VCaSrO4 (#107), strained +2.25% in shear between [001] and [110] by GGA-PBE → net magnetization 0.1 Bohr magnetons per atom
ordered CsO3I0.5Br0.5 (#8) by SevenNet-0 (machine-learned potential) → volume per atom 22 A^3/atom
RuNiCl6, sheet, +0.5% biaxial strain in its plane by MACE-MPA-0 (machine-learned potential) → lowest q = 0 optical phonon frequency ν_opt (minus sign if imaginary) 94.63 cm-1
ordered CuMnAs0.5Sb0.5 (#99), [001] axis strained uniaxially by -2.4% by GGA-PBEsol (remark: not the ground state) → volume per atom 15 A^3/atom
WHf4Si5 (#166), at p = 9 GPa by GGA-PBEsol → volume per atom 17 A^3/atom
HfZrCl8 (P2) by optB88-vdW → volume per atom 27 A^3/atom
SnZrBa2O6 (#225), strained +3.6% in shear between [001] and [110] by GGA-PBEsol → ⟨ε∞⟩ 4.687, directionally averaged long-wavelength refractive index 2.165, lowest q = 0 optical phonon frequency ν_opt (minus sign if imaginary) -35.59 cm-1
SnF4 (I4/mmm), -0.8% biaxial strain in the (001) plane by DFT-LDA → hole effective mass (harmonic mean over directions) 2.763 m_0, strain energy per atom 2.308 meV/atom, mean in-plane stress σ∥ (positive = tensile) -2.756 GPa
ordered Hf0.25Ti0.75Si0.5Ge0.5 (#6) by GGA-PBE (remark: without LO-TO splitting) → highest Γ-point phonon frequency 382 cm-1
PbSb2O6-type SrSb2O6 by MS2 → hole effective mass (harmonic mean over directions) 3.925 m_0
NbP (I41md) by PET-OMat-S (machine-learned potential) → volume per atom 16 A^3/atom
ordered Cd0.5Zn0.5O (#160) by SevenNet-0 (machine-learned potential) → arithmetic mean of the Voigt and Reuss shear moduli 25.62 GPa, Hill Young's modulus EH 71.16 GPa, elastic stiffness coefficient c11 144.2 GPa, elastic stiffness coefficient c12 79.65 GPa, elastic stiffness coefficient c13 81.87 GPa, elastic stiffness coefficient c33 195.3 GPa
GaPSe4 (#82), under biaxial strain of -1.2% in the (001) plane by GLLB-SC → hole effective mass (harmonic mean over directions) 0.769 m_0
MgKSb (#129), keeping the KMgBi lattice by GGA-PBEsol → elastic stiffness coefficient c33 25.12 GPa, elastic stiffness coefficient c44 11.35 GPa, Poisson's ratio (Hill) 0.195
SnGeTe2, sheet, +4% biaxial strain in its plane by DFT-LDA → hole effective mass (harmonic mean over directions) 0.232 m_0, strain energy per atom 27.10 meV/atom, average in-plane stress (tensile positive) 2.042 N/m
HfFe2BaO6 (#146) by LDA (VWN)+U → max. atomic spin moment ms 4.041 μB
Ni6PtFe (#25), under biaxial strain of +1% in the (010) plane by GGA-PBEsol → longest center-to-vertex distance in the Ni coordination polyhedron 2.590 Å, strain component in the direction normal to (010) -0.867 %
NiAu2ScO4 (#164) by WC (remark: not the ground state; doubtful: it includes the strain energy of another functional's geometry) → ΔHf -1.4 eV/atom
trigonal Te (#152) by DFT-LDA → elastic stiffness coefficient c44 49.20 GPa, Poisson's ratio (Hill) 0.239, isotropic aggregate VP 3.330 km/s, transverse elastic wave velocity in the polycrystal 1.949 km/s, elastic Debye temperature θD 202.4 K; vs experiment: C44 32.7 GPa (single crystal), Poisson's ratio 0.33 (hexagonal), longitudinal speed of sound 2610 m/s (hexagonal, 293 K), transverse speed of sound 1.41 km/s (polycrystal, 98% dense, ultrasonic pulse-echo), Debye temperature 153 K (low-temperature value)
Ta2VAl9 (Fmmm) by GGA-PBEsol → calculated bandgap 0.0 eV
BiSb5S9, 2D form by PBE0@PBE → ionisation energy 6.5 eV
ordered In0.5Ga2.5AsN4 (#111) by MACE-MPA-0 (machine-learned potential) (remark: without LO-TO splitting) → highest Γ-point phonon frequency 521 cm-1
PdPtFe2 (#63) by SevenNet-0 (machine-learned potential) → energy difference ΔE with respect to the Pmmm ordered configuration 1.943 meV/atom
1T-HfS2 (P-3m1), -0.8% biaxial strain in the (0001) plane by PBE+D3(BJ) → volume per atom 21 A^3/atom